Calculated properties

compound; symmetry; case; theory; remark; result; measured
ordered Si0.5Ge0.5O2; Cmmm; -; DFT-PBEsol; -; E_form -2.19 eV per atom; -
InGaAl2N4; P3m1; -; DFT-HSE06; -; calculated min. direct gap 2.326 eV; -
InGaS3; R32; +0.8% biaxial strain in the (0001) plane; DFT-PBEsol; -; "mh* (harmonic average over directions) 0.647 mₑ; strain energy 1.297 meV per atom; avg. in-plane stress (+ = tension) 1.369 GPa"; -
rock-salt AgBr; -; NaCl-type starting structure; DFT-PBEsol; -; E_form -0.38 eV per atom; formation enthalpy -100 kJ/mol (at 298 K, from a thermochemical table)
Ga3AlO6; Cm; +2% uniaxial strain along [001]; GFN1-xTB (tight binding); -; "strain energy 2.348 meV per atom; σ (uniaxial, tension positive) 3.367 GPa"; -
lanthanum yttrium aluminum oxide LaYAl2O6; P4/mmm; -; RPBE; -; calculated min. direct gap 3.265 eV; -
cadmium indium selenide CdIn2Se4; P-42m; under uniaxial strain of -3.6% in the [100] direction; DFT-PBEsol; -; softest optical mode frequency at q = 0 (negative if unstable) 49.24 1/cm; -
Ag2CuAl2; Immm; +0.5% biaxial strain in the (001) plane; DFT-r2SCAN; -; calculated bandgap 0.00 eV; -
C1 Ge7 Si8; C2; +0.75% (001) biaxial strain; DFT-r2SCAN; -; largest Si–ligand distance in the first coordination shell 2.422 Å; -
NaCl-type CsCl; -; at 3 GPa; DFT-PBE; -; calculated bandgap 5.18 eV; CsCl (Pm-3m) at ambient pressure: band gap 8.1 eV
alpha-Sr2VO4; -; +0.75% (110) biaxial strain; DFT-PBEsol; -; "average DOS within approximately ±0.2 eV of the Fermi level 0.323 states/eV per atom; near-EF spin polarization 82.59 %; largest local magnetic moment (spin contribution) 0.591 Bohr magnetons; strain energy 1.185 meV per atom; avg. in-plane stress (+ = tension) 2.066 GPa"; -
lithium iron arsenide LiFeAs; P4/nmm; FM state; DFT-r2SCAN; -; "average DOS within approximately ±0.4 eV of the Fermi level 0.552 states/eV per atom; near-EF spin polarization -1.00 %; largest local magnetic moment (spin contribution) 2.266 Bohr magnetons"; -
PtCu3Al4 intermetallic; P4/mmm; +3% (001) biaxial strain, out-of-plane dimension fixed; DFT-PBEsol; -; "average DOS within approximately ±0.2 eV of the Fermi level 0.263 states/eV per atom; avg. in-plane stress (+ = tension) 7.035 GPa"; -
orthorhombic tridymite (SiO2); C2221; under uniaxial strain of +4.5% in the [010] direction; DFT-PBEsol; -; "softest optical mode frequency at q = 0 (negative if unstable) 55.83 1/cm; mean clamped-ion dielectric constant 2.190; polarization-averaged long-wavelength refractive index 1.480"; "unstrained SiO2 (amorphous, fused quartz): refractive index 1.46 (visible); unstrained SiO2 (α-quartz, P3121): electronic permittivity 2.4"
CdMg4O5; I-4m2; +1.6% biaxial strain in the (001) plane; DFT-PBEsol; -; volume per atom 12.8 Å³ per atom; -
titanium tantalum niobium nitride TiTaNb5N7; I4mm; at 4 GPa; DFT-PBE; -; volume per atom 10.5 Å³ per atom; -
ordered W0.75Mo0.25Se2; Imm2; -; PBE+D3(BJ); doubtful; conduction-band effective mass 0.49 mₑ; -
zirconium vanadium molybdenum silicide ZrVMo2Si4; Pmm2; -; DFT-PBE; -; volume per atom 15.4 Å³ per atom; -
Tl5VF8; R-3m; -; PBE+U; -; volume per atom 23.2 Å³ per atom; -
yttrium scandium nitride YSc2N3; Cmcm; under uniaxial strain of -0.75% in the [010] direction; DFT-r2SCAN; -; volume per atom 14.6 Å³ per atom; -
Nb1 Se6 Te2 W3; P3m1; -; DFT-PBE; -; calculated bandgap 0.00 eV; -
AgAl intermetallic; P-6m2; +1.6% (0001) biaxial strain, out-of-plane dimension fixed; WC; -; "average DOS within approximately ±0.2 eV of the Fermi level 0.251 states/eV per atom; mean magnitude of the group velocity on the Fermi surface 9.690 10⁵ m/s"; -
AuCuSn2 intermetallic; P-3m1; -; RPBE; -; E_form -0.02 eV per atom; -
B20 MnSi; P213; +1% biaxial strain in the (001) plane; DFT-PBE; -; "volumetric mass density 5.855 g/cm^3; average distance from each atom to its closest neighbor 2.296 Å; minimum distance from Mn to its nearest neighbors 2.296 Å; largest Mn–ligand distance in the first coordination shell 2.801 Å; lattice strain Δd/d0 of the (001) planes -0.575 %"; unstrained MnSi (cubic, P213): density 5.9 g/cm³
barium titanium tin oxide Ba2TiSnO6; P4/mmm; +2% (001) biaxial strain, out-of-plane dimension fixed; r2SCANh; -; calculated bandgap 2.95 eV; -
Cr1 Ge1 Te3; R-3; -; rev-vdW-DF2; -; largest local magnetic moment (spin contribution) 3.008 Bohr magnetons; ordered moment 3 μB (layered van der Waals crystal, ferromagnetic, single crystal, for Cr, 10 K, magnetization)
ordered Sc0.5In0.5N; R-3m; -; DFT (LDA); -; conduction-band effective mass 0.69 mₑ; -
niobium vanadium silicide NbV2Si6; C2/m; -; DFT-PBE; -; ⟨d⟩ from the V site to its 10 NNs 2.601 Å; -
barium chromium bismuth oxide BaCr2Bi2O; P4/mmm; -; HSEsol; -; largest local magnetic moment (spin contribution) 3.455 Bohr magnetons; -
ordered PbS0.5Se0.5; R-3m; -; DFT-PBEsol; -; volume per atom 27.5 Å³ per atom; -
hafnium tantalum niobium nitride HfTa2Nb4N7; Cm; -0.5% (001) biaxial strain; DFT-PBE; -; "average DOS within approximately ±0.4 eV of the Fermi level 0.363 states/eV per atom; strain energy 0.943 meV per atom; avg. in-plane stress (+ = tension) -2.494 GPa"; -
Sc2Ge2Te5; P-3m1; -1.2% uniaxial strain along [0001]; rev-vdW-DF2; -; calculated bandgap 0.64 eV; -